Computed values

When InAl5N5P (space group P3m1) is calculated with LDA, the volume per atom is 12 A^3/atom.

When CaCu2Si2 (space group I4/mmm) (at 8 GPa) is calculated with LDA, the volume per atom is 14 A^3/atom. When CaCu2Si2 (I4/mmm) at ambient pressure is measured, the volume is 16.32 Å³/atom (diffraction).

We ran MEAM (force field) on monoclinic Cu2Co3 (space group C2/m) (biaxially strained by +0.8% in the (100) plane) and found that its volume per atom is 12 A^3/atom.

We ran LDA on Ti2GeSi3 (space group C2) and found that its volume per atom is 14 A^3/atom.

When rock salt zinc monoselenide is calculated with PBE+D3(BJ), the volume per atom is 19 A^3/atom. Experiment gives ZnSe (F-43m) a volume of 22.76 Å³/atom (diffraction).

When NbWSe2Te2 (space group P3m1) (-3% biaxial strain in the (0001) plane) is calculated with LDA, the volume per atom is 21 A^3/atom.

We ran LDA on tetragonal SnTi2PbO6 (space group P4/mmm) and found that its volume per atom is 12 A^3/atom.

We ran rev-vdW-DF2 on tetragonal BaGeF4 (space group P4/nmm) and found that its volume per atom is 16 A^3/atom.

When monoclinic Cu3BrI2 (space group Cm) (Cm configuration) is calculated with PET-MAD-S 1.6 (machine-learned potential), the volume per atom is 26 A^3/atom.

When orthorhombic NbScBa2O6 (space group Pmm2) is calculated with SevenNet-0 (machine-learned potential), the volume per atom is 15 A^3/atom.

We ran GGA-PBE on rhombohedral MoZrCN (space group R3m) and found that its volume per atom is 11 A^3/atom.

We ran LDA on rock salt yttrium(III) nitride (space group Fm-3m) and found that its volume per atom is 14 A^3/atom. In experiments on it, the volume is 14.50 Å³/atom (diffraction).